Calculated properties

TaCs3Te4 [Pnma], temperature: 300
functional: Boltzmann equation in r2SCAN+rVV10
isotropically averaged lattice contribution to the thermal conductivity at 300 K (vdW-corrected r2SCAN): 0.17 W m-1 K-1
κ_lat along the lowest-conductivity axis (T = 300 K, BTE, r²SCAN): 0.15 W m-1 K-1
lattice thermal conductivity anisotropy ratio κ_max/κ_min at 300 K (BTE, r2SCAN): 1.16
r2SCAN BTE mode-averaged phonon linewidth normalized by frequency at 300 K: 7.20 %
ratio of coherence conductivity κ_c to total lattice thermal conductivity κ_L at 300 K (BTE with the r2SCAN functional): 60.00 %

wurtzite BeSe, temperature: 300
functional: Boltzmann equation in r2SCAN+rVV10
isotropically averaged lattice contribution to the thermal conductivity at 300 K (vdW-corrected r2SCAN): 85.3 W m-1 K-1
κ_lat along the lowest-conductivity axis (T = 300 K, BTE, r²SCAN): 83.93 W m-1 K-1
lattice thermal conductivity anisotropy ratio κ_max/κ_min at 300 K (BTE, r2SCAN): 1.03
r2SCAN BTE mode-averaged phonon linewidth normalized by frequency at 300 K: 0.19 %
ratio of coherence conductivity κ_c to total lattice thermal conductivity κ_L at 300 K (BTE with the r2SCAN functional): 0.04 %

Lu2O2Se [P63/mmc], temperature: 300
functional: Boltzmann equation in r2SCAN+rVV10
isotropically averaged lattice contribution to the thermal conductivity at 300 K (vdW-corrected r2SCAN): 15.4 W m-1 K-1
κ_lat along the lowest-conductivity axis (T = 300 K, BTE, r²SCAN): 11.11 W m-1 K-1
lattice thermal conductivity anisotropy ratio κ_max/κ_min at 300 K (BTE, r2SCAN): 1.58
r2SCAN BTE mode-averaged phonon linewidth normalized by frequency at 300 K: 0.92 %
ratio of coherence conductivity κ_c to total lattice thermal conductivity κ_L at 300 K (BTE with the r2SCAN functional): 0.79 %

2H-MoTe2, temperature: 300
functional: Boltzmann equation in r2SCAN+rVV10
isotropically averaged lattice contribution to the thermal conductivity at 300 K (vdW-corrected r2SCAN): 18.05 W m-1 K-1
κ_lat along the lowest-conductivity axis (T = 300 K, BTE, r²SCAN): 2.31 W m-1 K-1
lattice thermal conductivity anisotropy ratio κ_max/κ_min at 300 K (BTE, r2SCAN): 11.20
r2SCAN BTE mode-averaged phonon linewidth normalized by frequency at 300 K: 0.39 %
ratio of coherence conductivity κ_c to total lattice thermal conductivity κ_L at 300 K (BTE with the r2SCAN functional): 0.13 %
measured: thermal conductivity 19 W/(m K) (single crystal, in the basal plane, 300 K, beam-offset TDTR)